ordered Sr3Sn0.5Ge0.5O (Imm2) by MACE-MPA-0 (machine-learned potential) => shear modulus (Hill average) 31.92 GPa, Young's modulus (Hill average) 78.18 GPa, Poisson's ratio (Hill average) 0.225, longitudinal speed of sound in a polycrystal 4.388 km/s, transverse speed of sound in a polycrystal 2.614 km/s, elastic Debye temperature 288.5 K
ZnHgPI (Pmm2), (001)-plane biaxial strain: -2% by HSE06@PBE => calculated smallest direct gap 2.043 eV
ordered Si0.5Sn0.5 (I-4m2) by r2SCAN meta-GGA => density of states within about 0.2 eV of the Fermi level 0.378 states/eV per atom, mean Fermi velocity 13.00 10⁵ m/s
ZrSrO2Br2 (P4mm) by DFT-LDA (remark: doubtful) => hole mass (harmonic mean over directions) 1.489 m_e
SnWTe4 (P3m1) by r2SCAN+rVV10 => density 7.651 g/cm³, mean distance to the nearest neighbour 2.835 Å, lattice constant a 3.856 Å, lattice constant c 13.70 Å, mean distance from the Te site to its 3 nearest neighbours 2.835 Å
diantimony tetroxide (SbO2) (Fm-3m) by DFT (PBEsol) => volume 12.0 Å³ per atom; vs measured: SbO2 (Pna21): volume = 12.90 Å³/atom (diffraction)
paratellurite (tellurium dioxide) by DFT (PBEsol) => volume 14.4 Å³ per atom; vs measured: volume = 14.66 Å³/atom (diffraction)
tantalum monocarbide (TaC) (F-43m) by DFT (PBEsol) => volume 13.8 Å³ per atom; vs measured: TaC (Fm-3m): volume = 11.04 Å³/atom (diffraction)
Al3Cu3AgPt5 (P2/m), (100)-plane biaxial strain: -2% by EAM (force field) (remark: doubtful: it relaxed to a cell whose proportions differ from the given one's by over 8%) => energy relative to the unstrained cell 8.169 meV/atom, mean in-plane stress, positive in tension -4.616 GPa
LAO (LaAlO3) (Imma), (001)-plane biaxial strain: +3.6% by r2SCAN meta-GGA => longest distance from O to its first shell of neighbours 1.972 Å, strain normal to the (001) plane -1.698 %
Ga2BiLuO6 (P-3m1) by SevenNet-l3i5 (machine-learned potential) => formation energy -2.11 eV per atom
Cu5Ni (P4/mmm), uniaxial strain ∥ [100]: -0.5% by DFT (PBEsol) => volume 11.1 Å³ per atom
VFeO3 (R3c) by AM05+U => largest spin moment on one atom 4.242 μB
α-copper(I) tetrachloroaluminate, sheared by +1.5% between the [001] and [110] axes by DFT (PBEsol) => hole mass (harmonic mean over directions) 2.524 m_e, energy relative to the unstrained cell 0.207 meV/atom, shear stress 0.180 GPa
manganese(II) sulfide (MnS) (I-4m2), (001)-plane biaxial strain: -2% by DFT (PBE) => strain normal to the (001) plane 2.721 %
HfZrO4 (P21/c) by vdW-DF-cx => formation energy -3.66 eV per atom
GeHf2N4 (P2_1/m) by PET-OMAD-S+D3(BJ) (machine-learned potential) => formation energy -1.12 eV per atom
NiPdRu2Si8 (P2/m) by DFT-LDA => density of states within about 0.4 eV of the Fermi level 0.358 states/eV per atom
ordered Hf0.75Zr0.25S0.75Se1.25 (P3m1), (0001)-plane biaxial strain: +1.2% by PET-OMAD-S+D3(BJ) (machine-learned potential) => volume 22.0 Å³ per atom
mercurous oxide (Hg2O) (Pn-3m) by DFT (PBEsol) => lattice constant a 5.148 Å, density 10.16 g/cm³, mean distance to the nearest neighbour 2.229 Å
ordered NbW0.75Mo0.25 (Pm), (001)-plane biaxial strain: -4.5% by DFT (PBEsol) => density of states within about 0.2 eV of the Fermi level 0.561 states/eV per atom
AlIn2N2As (Imm2) by DFT (PBEsol) => bulk modulus 109 GPa
In8Ni2Fe3 (I-42m) by DFT (PBE) => lattice constant a 9.954 Å, lattice constant c 9.997 Å
CuAu-ordered InGaP2 (P-4m2) by DFT (PBEsol) => volume 22.6 Å³ per atom
hcp hafnium by rSCAN => density of states within about 0.2 eV of the Fermi level 0.665 states/eV per atom, mean Fermi velocity 4.617 10⁵ m/s
VAlGe2 (R3m), pressurized to 20 GPa by DFT (PBEsol) => density 6.848 g/cm³, mean distance to the nearest neighbour 2.537 Å, shortest distance from V to its first shell of neighbours 2.558 Å, longest distance from V to its first shell of neighbours 2.730 Å, change in volume -25.12 %
PbSiCl6 (P312), sheared by +0.75% between the [11-20] and [0001] axes by PBEsol+D3 => calculated band gap 3.20 eV
SnSi5 (P3m1) by r2SCAN meta-GGA => calculated smallest direct gap 0.598 eV
ordered Hf0.5Ti0.5NbC2 (C2/m), (100)-plane biaxial strain: -1% by DFT-LDA => calculated band gap 0.00 eV
AgMo (Pmma) by DFT (PBEsol) => density 10.72 g/cm³, mean distance to the nearest neighbour 2.661 Å, lattice constant a 4.587 Å, lattice constant b 2.661 Å, lattice constant c 5.176 Å, mean distance from the Ag site to its 12 nearest neighbours 2.833 Å
Ga2B2N3As (Pmm2), at 8 GPa by DFT-LDA => hole mass (harmonic mean over directions) 1.088 m_e
ReSSe (P-6m2) by DFT-LDA => lowest optical phonon at the zone centre (negative if imaginary) 31.28 cm⁻¹